Computed values

According to r2SCAN, corundum-type In2O3 (R-3c) has a volume of 13 Å³/atom. When In2O3 (R-3c) is measured, the volume is 12.61 Å³/atom (diffraction).
At the PET-OMat-S (machine-learned potential) level, BiInBa2 (Amm2) shows a volume of 42 Å³/atom.
At the PBEsol level, Zr2HfN3 (P-3m1) shows a volume of 12 Å³/atom.
At the PBE level, scheelite-type BaWO4 (I41/a) shows a volume of 17 Å³/atom.
At the PBEsol level, SnVO4 (Cmmm) shows a volume of 11 Å³/atom.
According to PBE+D3(BJ), ReWMoS6 (Cm) has a volume of 17 Å³/atom.
At the WC level, ordered Mg0.75Zn0.25O (Cmmm) shows a volume of 10 Å³/atom.
At the SevenNet-0+D3(BJ) (machine-learned potential) level, ordered GaSe0.5S0.5 (R3m) shows a volume of 23 Å³/atom.
At the LDA level, Sc4InYN6 (Cmmm) shows a volume of 12 Å³/atom.
At the PET-OMat-S (machine-learned potential) level, AlSc (R-3m) shows a volume of 19 Å³/atom.
According to PBE+D3(BJ), MoSTe (P-3m1) has a volume of 20 Å³/atom.
According to PBEsol, Ta3As2P (Cmcm) has a volume of 16 Å³/atom.
According to PBEsol, Hf2Cu (C2/m) has a volume of 18 Å³/atom. Experiment gives Hf2Cu (I4/mmm) a volume of 18.64 Å³/atom (diffraction).
According to PET-MAD-S 1.6 (machine-learned potential), SnMo2TiS8 (C2/m) has a volume of 20 Å³/atom.
At the PBE level, TiNiSi4 (R-3m) shows a volume of 15 Å³/atom.
According to r2SCAN, ZnS (zinc(II) sulfide) (Imm2) has a volume of 20 Å³/atom. In the lab, ZnS (4-layer polytype, P63mc) shows a volume of 19.81 Å³/atom (diffraction).
According to PBEsol, ordered Mg0.5Zn0.5S0.25Se0.25Te0.5 (Pm) has a volume of 26 Å³/atom.
At the r2SCAN level, Rb2KAsCl6 (Fm-3m) shows a volume of 32 Å³/atom.
At the PBEsol level, NiCoGeSi (Pmm2) shows a volume of 12 Å³/atom.
According to PBE, ordered Ta0.5Nb0.5P (Cm) has a volume of 16 Å³/atom.
According to PBEsol, insoluble anhydrite (anhydrous calcium sulfate) has a volume of 13 Å³/atom. In experiments on it, the volume is 12.63 Å³/atom (diffraction).
According to Stillinger-Weber (force field), Cd2ZnSeTe2 (Imm2) has a volume of 30 Å³/atom.
At the MACE-MPA-0 (machine-learned potential) level, Ni3PtCo3Mn (P-4m2) shows a volume of 12 Å³/atom.
According to PBE, ordered Ge1.5Si1.5N4 (P-6) has a volume of 12 Å³/atom.
At the PBEsol level, ordered NaBr0.5Cl0.5 (P4/mmm) shows a volume of 24 Å³/atom.
At the PBEsol level, V3NbTa2N6 (P31m) shows a volume of 12 Å³/atom.
According to r2SCAN, MgHg2Te3 (I-4m2) has a volume of 35 Å³/atom.
According to MACE-MPA-0 (machine-learned potential), ordered Zr0.5Ti0.5O2 (I-4m2) has a volume of 13 Å³/atom.
At the r2SCAN level, hexagonal nickel monoselenide (P6_3/mmc) shows a volume of 15 Å³/atom. Experimentally, it has a volume of 15.51 Å³/atom (diffraction).
At the MACE-MPA-0 (machine-learned potential) level, Sn4Ni5Co3V4 (P-43m) shows a volume of 14 Å³/atom.
According to PBEsol, W2TaN3 (P-62m) has a volume of 10 Å³/atom.
At the Stillinger-Weber (force field) level, Zn2SSe (P63mc) shows a volume of 21 Å³/atom.